Sr3Rh7Cu8 [Cmmm]
functional: r2SCAN
volume per atom: 16.3 Å^3/atom

NaBa2N [P63/mmc]
functional: r2SCAN
volume per atom: 36.6 Å^3/atom

CaSn(BO3)2 [R-3, #148]
functional: r2SCAN
volume per atom: 11.0 Å^3/atom
measured: volume = 10.96 Å³/atom (diffraction)

PdAu3Bi2 [R-3m, #166]
functional: r2SCAN
volume per atom: 21.1 Å^3/atom

GeAs2 (germanium diarsenide) [P-3m1, #164]
functional: r2SCAN
volume per atom: 19.5 Å^3/atom

CsYZnS3 [Cmcm]
functional: r2SCAN
volume per atom: 27.4 Å^3/atom

Cs2NiCdH6 [Fm-3m, #225]
functional: r2SCAN+rVV10
volume per atom: 16.6 Å^3/atom

CuSiB6S2 [C2/m]
functional: r2SCAN+rVV10
volume per atom: 11.6 Å^3/atom